{"formula": "TiVRhGa", "sg": "F-43m", "case": "(110) surface, 10.8 Å film", "xc": "r2SCAN+D3(BJ)-ATM", "calculated band gap [eV]": 0.00}
{"formula": "Sc₂HfNiCu₂Al₃(010) surface", "sg": "Amm2", "case": "12.0 Å film", "xc": "hybrid DFT (HSE06)", "calculated band gap [eV]": 0.00}
{"formula": "Mg3Ir2CuIn3", "sg": "P-62m", "case": "(10-10) surface, 13.2 Å film", "xc": "hybrid DFT (HSE06)", "calculated band gap [eV]": 0.00}
{"formula": "MnFe3PtPd", "case": "(110) film, about 8 Å thick (on the ordered crystal's own axes), with Ni for the outermost Mn", "xc": "hybrid DFT (HSE06)", "calculated band gap [eV]": 0.00}
{"formula": "Ta₂NbMo₃(110) surface", "sg": "P4/mmm", "case": "9.0 Å film", "xc": "HISS", "calculated band gap [eV]": 0.00}
{"formula": "ordered Zr₀.₅Ti₁.₅Si", "sg": "Fmm2", "xc": "DFT (r2SCAN)", "calculated band gap [eV]": 0.00}
{"formula": "AgPbAsS₃(001) surface", "sg": "P2₁/c", "case": "7.2 Å film", "xc": "HSE12", "calculated band gap [eV]": 2.47}
{"formula": "WCoPt2", "sg": "I4/mmm", "case": "(100) surface, 3.8 Å film", "xc": "HSE03", "calculated band gap [eV]": 0.00}
{"formula": "CaIr₂RhAl₄(101̄0) surface", "sg": "R3̄m", "case": "6.1 Å film", "xc": "hybrid DFT (HSE06)", "calculated band gap [eV]": 0.00}
{"formula": "SrPtGa₃(100) surface", "sg": "Cmcm", "case": "12.6 Å film", "xc": "hybrid DFT (HSE06)", "calculated band gap [eV]": 0.00}
{"formula": "La₂YBiTe₂", "sg": "C2", "xc": "HISS", "calculated band gap [eV]": 0.00}
{"formula": "PdSnS(001) surface", "sg": "P2₁3", "case": "12.2 Å film", "xc": "GW (G0W0 from r2SCAN)", "calculated band gap [eV]": 0.82}
{"formula": "Ca₂In₂Bi₃", "sg": "C2/m", "xc": "HSE03", "calculated band gap [eV]": 0.00}
{"formula": "Sr₂CuSi(112̄0) surface", "sg": "R3m", "case": "8.3 Å film", "xc": "hybrid DFT (HSE06)", "calculated band gap [eV]": 0.00}
{"formula": "TiTaMn", "case": "thin (110)-oriented layer, about 11 Å thick", "xc": "OFR2", "calculated band gap [eV]": 0.00}
{"formula": "SrLa₂Cu₆(101̄0) surface", "sg": "P6/mmm", "case": "6.4 Å film", "xc": "DFT-PBEsol", "calculated band gap [eV]": 0.00}
{"formula": "In3P2Sb", "sg": "I-4m2", "xc": "DFT (r2SCAN)", "calculated band gap [eV]": 0.30}
{"formula": "ordered MgTe₀.₇₅Se₀.₂₅", "sg": "Pm3̄m", "xc": "hybrid DFT (HSE06)", "calculated band gap [eV]": 1.05}
{"formula": "ordered Cd₀.₂₅Zn₀.₇₅S(100) surface", "sg": "Pmn2₁", "case": "9.6 Å film", "xc": "hybrid DFT (HSE06)", "calculated band gap [eV]": 3.36, "lab value": "Cd0.25Zn0.75S (alloy, P63mc): band gap 3.2 eV (film, optical absorption)"}
{"formula": "CdHg₂SeTe₂(100) surface", "sg": "Cmc2₁", "case": "13.5 Å film", "xc": "hybrid DFT (HSE06)", "calculated band gap [eV]": 1.41}
{"formula": "BaCu₂P₂(100) surface", "sg": "P4/nmm", "case": "6.3 Å film", "xc": "hybrid DFT (HSE06)", "calculated band gap [eV]": 0.00}
{"formula": "Au₂GeO₃", "sg": "Cc", "xc": "evGW0@PBEsol", "calculated band gap [eV]": 1.71}
{"formula": "Cu₅In(100) surface", "sg": "Cmmm", "case": "5.7 Å film", "xc": "hybrid DFT (HSE06)", "calculated band gap [eV]": 0.00}
{"formula": "CdAlSbS(112̄0) surface", "sg": "R3m", "case": "10.6 Å film", "xc": "N12", "calculated band gap [eV]": 1.20}
{"formula": "Ga2SeSTe", "sg": "Cc", "xc": "DFT (r2SCAN)", "calculated band gap [eV]": 2.23}
{"formula": "Cu₂HPS₄", "sg": "P1", "xc": "HSE12s", "calculated band gap [eV]": 2.56}
{"formula": "Li₂NbVS₄", "sg": "Amm2", "xc": "BLYP", "calculated band gap [eV]": 0.25}
{"formula": "Mg₄NbRh₅(101) surface", "sg": "P4/mmm", "case": "12.2 Å film", "xc": "HSE12", "calculated band gap [eV]": 0.00}
{"formula": "α-cristobalite SiO₂", "sg": "P4₁2₁2", "xc": "DFT (LDA)", "calculated band gap [eV]": 5.44, "lab value": "SiO2 (α-quartz, P3121): band gap 8.9 eV"}
{"formula": "ordered InAs₀.₅Sb₀.₅(110) surface", "sg": "Pmc2₁", "case": "15.4 Å film", "xc": "HSEsol", "calculated band gap [eV]": 0.86, "lab value": "InAs0.5Sb0.5 (alloy, zinc blende, F-43m): band gap 0.11 eV (film, 5 K, magneto-infrared transmission)"}
{"formula": "Fe₃Ir", "case": "thin (100)-oriented layer, about 8 Å thick ({0001} on the underlying hexagonal axes)", "xc": "TASK", "calculated band gap [eV]": 0.00}
{"formula": "PdPt₅AlIn", "sg": "Immm", "xc": "hybrid DFT (HSE06)", "calculated band gap [eV]": 0.00}